compound & symmetry & system & measured & method & remark & result \\
\hline
SnPbCd$_{2}$Zn$_{4}$Te$_{8}$ & No. 6 & (010) plane strained biaxially by +2.4% & - & DFT (r2SCAN) & - & longest Te bond length in the first coordination shell 3.020 Å; out-of-plane strain ε$_{⊥}$ for the (010) orientation -1.658 % \\
MgPbO$_{2}$ & No. 129 & - & - & DFT-PBEsol & - & orientationally averaged effective hole mass (harmonic average) 1.026 m_e \\
Mo4S5SeTe2 & Cm & - & - & PBE+rVV10L & doubtful & orientationally averaged effective hole mass (harmonic average) 1.400 m_e \\
rock-salt hafnium carbide & No. 225 & - & shear modulus 193 GPa (polycrystal, 298 K, C/Hf 0.967, adjusted to zero porosity), Young's modulus 461 GPa (B1 NaCl, 298 K), C11 500 GPa (B1 NaCl, 298 K), C12 114 GPa (B1 NaCl, 298 K), C44 180 GPa & DFT-PBE & - & density of states within about 0.2 eV of the Fermi energy 0.141 states/eV per atom; G$_{H}$ 185.0 GPa; modulus of elasticity (Hill average) 441.9 GPa; single-crystal elastic constant C11 514.3 GPa; single-crystal elastic constant C12 104.2 GPa; single-crystal elastic constant C44 172.7 GPa \\
Sr$_{2}$Mn$_{2}$O$_{5}$ & No. 123 & NM calculation & - & DFT-PBEsol & - & a 5.219 Å; lattice parameter c 3.814 Å; density ρ 5.837 g/cc; ⟨d$_{NN}$⟩ 2.005 Å \\
Cd2STe & P3m1 & +1% biaxial strain in the (0001) plane & - & Stillinger-Weber (force field) & without LO-TO splitting & ω$_{max}$(Γ) 343 1/cm \\
NaFeO2 & C2/m & -1% biaxial strain in the (001) plane & - & AM05 & - & calculated energy band gap 0.0 eV \\
TaNBr & No. 156 & at 1.5 GPa & - & PBE+D3(BJ) & - & volume per atom 17 Å^3/atom \\
HgZn$_{2}$SeTe$_{2}$ & No. 119 & - & - & PET-OMat-S (machine-learned potential) & - & single-crystal elastic constant C44 26.76 GPa; ν (Hill average) 0.297; speed of sound (longitudinal, polycrystalline) 3.322 km s⁻¹; transverse acoustic velocity v$_{T}$ in polycrystalline form 1.786 km s⁻¹; Debye temperature from elastic constants 191.6 K \\
Ge4Se3Te & Pm & -3.6% biaxial strain in the (001) plane, other dimensions held & - & DFT (LDA) & doubtful: it relaxed to a cell whose proportions differ from the given one's by over 8% & strain energy 22.40 meV/atom; average in-plane stress (tensile positive) -4.537 GPa \\
NaSb & No. 227 & - & NaSb (monoclinic, P21/c): formation enthalpy -0.343 eV/atom (298 K) & DFT-PBE & - & formation enthalpy -0.1 eV atom⁻¹ \\
WS2 & - & sheet, -1% biaxial strain in its plane & - & DFT-PBE & - & strain energy 3.215 meV/atom; mean in-plane 2D stress (positive = tensile) -1.621 N/m \\
Cd$_{3}$Mg$_{3}$S$_{5}$Se & No. 8 & - & - & DFT-PBEsol & - & volume per atom 24 Å^3/atom \\
chromium(II,III) fluoride & No. 15 & ε_[010] = -1.5%, uniaxial & - & PET-OMat-S (machine-learned potential) & - & strain energy 1.282 meV/atom; uniaxial stress (+ tensile, − compressive) -1.962 GPa \\
TiSiO4 & Cmmm & on the lattice of SnSiO4 & - & DFT-PBEsol & - & Debye temperature from elastic constants 863.3 K \\
silver tantalate & No. 167 & ε_[1$\bar{1}$00] = +1.5%, uniaxial & - & DFT-PBEsol & doubtful & orientationally averaged effective hole mass (harmonic average) 1.738 m_e \\